Computed values

Formula & Symmetry & System & Theory & Calculated band gap [eV] & expt. \\
\hline
SbSeI & No. 62 & - & LDA & 1.20 & optical gap = 1.66 eV (single crystal, 300 K, optical transmission) \\
MgO & Fm-3m & - & WC & 4.68 & band gap = 7.8 eV \\
akimotoite (MgSiO3) & R-3 & (0001) surface, 18.3 Å film & TPSS & 4.29 & bulk MgSiO3 (enstatite, Pbca): band gap = 8.8 eV (300 K, normal-incidence specular reflectance) \\
Al2NP & P3m1 & - & HSE06 & 0.28 & - \\